Calculated properties

U2H2Te (I4/mmm, No. 139); DFT-PBE; volume per atom 15.7 Å^3/atom
Bi2HgF8 (R-3m, No. 166); DFT-PBEsol; volume per atom 13.3 Å^3/atom
FeIrF6 (R-3, No. 148); DFT-r2SCAN; volume per atom 12.3 Å^3/atom
Ba2Fe2O5 (P-6m2); DFT-r2SCAN; volume per atom 16.0 Å^3/atom
RbYCl4 (P2/c, No. 13); r2SCAN0; volume per atom 34.4 Å^3/atom
EuCuAs (P63/mmc, No. 194); DFT-r2SCAN; volume per atom 21.0 Å^3/atom
CaMn2Sb2 (P-3m1); DFT-HSE06; volume per atom 27.1 Å^3/atom
Gd2Cu9Al8 (R-3m, No. 166); DFT-r2SCAN; volume per atom 14.8 Å^3/atom
W3FeB3 (Cmcm, No. 63); DFT-r2SCAN; volume per atom 10.3 Å^3/atom
Ti6PbBi3 (R3m, No. 160); DFT-r2SCAN; volume per atom 21.3 Å^3/atom
Rb2Hg3O4 (Ibam, No. 72); DFT-r2SCAN; volume per atom 19.4 Å^3/atom
rhombohedral BaTiO3 (R3m); DFT-r2SCAN; volume per atom 13.0 Å^3/atom; vs lab value: volume 12.84 Å³/atom (diffraction)
Bi2OS2 (P4/nmm, No. 129); r2SCAN+D4; volume per atom 21.8 Å^3/atom
shandite-type Ni3In2Se2; DFT-r2SCAN; volume per atom 17.1 Å^3/atom
Sb2C4O3 (P-3, No. 147); r2SCAN+rVV10; volume per atom 16.4 Å^3/atom
Li2Pt (Fm-3m); DFT-PBE; volume per atom 17.5 Å^3/atom; vs lab value: Li2Pt (P6/mmm): volume 13.46 Å³/atom (diffraction)
Li4Ir3SnC (P3m1, No. 156); DFT-r2SCAN; volume per atom 14.1 Å^3/atom
Ta5VIrAu (Pmm2); DFT-r2SCAN; volume per atom 16.8 Å^3/atom
V2O3(OH) (Pm, No. 6); r2SCAN+U; volume per atom 9.1 Å^3/atom
ScTeCl (Pmmn, No. 59); r2SCAN+rVV10; volume per atom 28.7 Å^3/atom
LuHfF7 (P21, No. 4); DFT-r2SCAN; volume per atom 14.8 Å^3/atom
CeCoCu (Pnma, No. 62); DFT-r2SCAN; volume per atom 16.3 Å^3/atom
LiB2F7 (C2/m, No. 12); DFT-r2SCAN; volume per atom 12.0 Å^3/atom
Ge3C8F6 (R3); r2SCAN+rVV10; volume per atom 15.1 Å^3/atom
ScTiFe4 (P63mc, No. 186); DFT-r2SCAN; volume per atom 14.0 Å^3/atom
Sc2CrRh5B2 (P4/mbm, No. 127); DFT-PBE; volume per atom 13.4 Å^3/atom; vs lab value: volume 13.33 Å³/atom (diffraction)
NHS2F6 (P1, No. 1); rev-vdW-DF2; volume per atom 14.8 Å^3/atom
Pb2TeBr2 (R-3m, No. 166); vdW-DF-cx; volume per atom 34.7 Å^3/atom
KAlMo2O8 (P-3m1, No. 164); r2SCAN+rVV10; volume per atom 15.2 Å^3/atom
CrMnSb (F-43m, No. 216); r2SCAN+rVV10; volume per atom 19.9 Å^3/atom
Sr2CuUO6 (P4/mmm, No. 123); r2SCAN+U; volume per atom 14.7 Å^3/atom
Ni2CoGaSe4 (P1, No. 1); DFT-r2SCAN; volume per atom 20.8 Å^3/atom